Computed values

Calculations on orthorhombic Ti$_{12}$GaAl$_{3}$ in Pmmm with DFT (r2SCAN) yield a shear modulus of elasticity of 60.0 GPa, a Young modulus of 153 GPa, a transverse contraction ratio of 0.27, a mass per unit volume of 4.52 g/cc, a bulk modulus of 112 GPa and a universal anisotropy index (5G_V/G$_{R}$ + K$_{V}$/K$_{R}$ − 6) of 0.04.
With r2SCAN+rVV10, we obtain for trigonal In$_{2}$Se$_{3}$ (diindium triselenide) in P$\bar{3}$m1 a shear modulus of elasticity of 18.3 GPa, a Young modulus of 46.8 GPa, a transverse contraction ratio of 0.28, a mass per unit volume of 5.99 g/cc, a bulk modulus of 30.0 GPa and a universal anisotropy index (5G_V/G$_{R}$ + K$_{V}$/K$_{R}$ − 6) of 3.0. Experimentally, In2Se3 (beta' (monoclinic, layered), C2/m) has a bulk modulus of 41.7 GPa (powder, synchrotron XRD in diamond anvil cell). Experimentally, In2Se3 (hexagonal) has a density of 5.8 g/cm³ (298 K).